First-principles data

[PET-OMat-S (machine-learned potential)] Mg2ZnO3 (space group Immm): volume per atom = 9.8 Å3/atom
[DFT (PBEsol)] rhombohedral BaTiO₃ (space group R3m), at a pressure of 16 GPa: volume per atom = 11.6 Å3/atom [lab value: BaTiO3 (R3m) at ambient pressure: volume = 12.84 Å³/atom (diffraction)]
[r2SCAN+SOC] Ag3AuSe2 (space group R32), -1% uniaxial strain along [11-20]: volume per atom = 22.2 Å3/atom [lab value: unstrained Ag3AuSe2 (I4132): volume = 20.52 Å³/atom (diffraction)]
[MACE-MPA-0 (machine-learned potential)] Ca₃Al₄Cd₂ (space group P6̄2m): volume per atom = 23.7 Å3/atom
[DFT (PBEsol)] LiNi₂IO₆ (space group R3): volume per atom = 10.3 Å3/atom
[vdW-DF3-opt1] AgAlSe2 (space group P42/m): volume per atom = 27.7 Å3/atom [lab value: AgAlSe2 (I-42d): volume = 23.83 Å³/atom (diffraction)]
[r2SCAN meta-GGA] ZrAl₂B₆ (space group R3̄m): volume per atom = 9.3 Å3/atom
[DFT-LDA] CaPbTe2 (space group P4/mmm): volume per atom = 31.6 Å3/atom
[r2SCAN meta-GGA] Au₂GaSb (space group R3̄m): volume per atom = 20.9 Å3/atom
[DFT-LDA] MgSiPAs (space group I2₁2₁2₁): volume per atom = 21.6 Å3/atom
[MACE-MPA-0 (machine-learned potential)] LaPdSi (space group I41md): volume per atom = 22.7 Å3/atom
[MACE-MPA-0 (machine-learned potential)] BeZn₄Se₃Te₂ (space group Imm2): volume per atom = 24.7 Å3/atom
[OFR2] MoIrPt (space group I4mm): volume per atom = 14.8 Å3/atom
[HSE06 hybrid DFT] VMo (space group P4/nmm), 2/2 SL: volume per atom = 14.1 Å3/atom
[DFT (PBEsol)] Cs₂CaI₄ (space group I4/mmm), +1.6% isotropic strain within the (001) plane: volume per atom = 50.4 Å3/atom
[DFT (PBEsol)] MgCd₂S₃ (space group P3̄m1), -1% isotropic strain within the (0001) plane: volume per atom = 18.8 Å3/atom
[GFN1-xTB (tight binding)] Ga2AlP2As (space group Cm): volume per atom = 22.4 Å3/atom
[HSE06 hybrid DFT] LaCuAl₂Ga (space group Fmm2): volume per atom = 19.4 Å3/atom
[HSE06 hybrid DFT] PtCuTe₄ (space group P2/m): volume per atom = 25.0 Å3/atom
[PET-OMAD-S (machine-learned potential)] Pb₃SnTe₄ (space group R3̄m): volume per atom = 32.8 Å3/atom
[r2SCAN+rVV10] Co₂NiSi₃P₆ (space group C2): volume per atom = 16.4 Å3/atom
[r2SCAN meta-GGA] MgCd₄SSe₄ (space group Imm2): volume per atom = 27.5 Å3/atom
[r2SCAN meta-GGA] post-perovskite MgGeO3 (space group Cmcm), +2.25% uniaxial strain along [010]: volume per atom = 9.2 Å3/atom [lab value: unstrained MgGeO3 (C2/c): volume = 10.88 Å³/atom (293 K, diffraction)]
[r2SCAN meta-GGA] AuAsS (space group Pnma): volume per atom = 22.8 Å3/atom